Simulation summary

compound, space group, system, theory, V/N [Å3/atom], measured
triclinic Mg3ZnSi4As8, P1, -, MACE-MPA-0+D3(BJ) (machine-learned potential), 23, -
monoclinic K2SnCl6, -, -, PET-OMAD-S (machine-learned potential), 28, K2SnCl6 (P4/mnc): volume = 27.61 Å³/atom (diffraction)
BaAu2, P6/mmm, -, PET-OMat-S (machine-learned potential), 29, volume = 27.44 Å³/atom (diffraction)
lautite (CuAsS), -, -1% (001) biaxial strain, PET-OMAD-S (machine-learned potential), 19, unstrained CuAsS (Pnma): volume = 19.37 Å³/atom (diffraction)